Simulation summary

compound, space group, functional, electronic band gap at the r2SCAN level without SOC [eV], measured
C10H12F6NO2P, P-1, r2SCAN, 2.27, -
cubic LiRhO2, -, r2SCAN, 1.85, -
SrAg2Se2, I4/mmm, r2SCAN, 0.87, -
C10H24Br2GeP2, C2/c, r2SCAN, 3.96, -
C15H11BrN2O, P-1, r2SCAN, 3.07, -
CsAc(CO3)2, C2/c, r2SCAN, 5.20, -
Cs2RbIrBr6, Fm-3m, r2SCAN, 2.11, -
Li4PdP2S8, P-1, r2SCAN, 1.85, -
Ca2ZnAsP, Cmc21, r2SCAN, 1.26, -
Ag8GeS6, Pmn21, r2SCAN, 0.60, "Ag8GeS6 (α''): optical gap = 1.48 eV (293 K, absorption edge)"
AlNSCl3, P21/c, r2SCAN, 2.76, -
C13H10ClNO3S, P-1, r2SCAN, 3.81, -
As2O5, P212121, r2SCAN, 2.52, -
LuBiO4, P2/c, r2SCAN, 0.97, -
zinc monoxide, Pbca, r2SCAN, 1.24, ZnO (phase not stated): band gap = 3.2 eV (probably optical gap)
AlAs3O9, Cc, r2SCAN, 3.68, -
C16H15AgClN3, P-1, r2SCAN, 2.62, -
K2MgF4, I4/mmm, r2SCAN, 7.50, -
NaTl3Ce2S6, C2/m, r2SCAN, 0.86, -
KSbBr4, C2/c, r2SCAN, 3.16, -
Sr8AuAs5, I-4, r2SCAN, 1.17, -
Ba2ZnGeO, P21/m, r2SCAN, 0.35, -
sodium ditellurite, C2/c, r2SCAN, 3.37, -
ordered InSb0.5As0.5, I-42d, r2SCAN, 0.08, "InSb0.5As0.5 (alloy, zinc blende, F-43m): band gap = 0.11 eV (film, 5 K, magneto-infrared transmission)"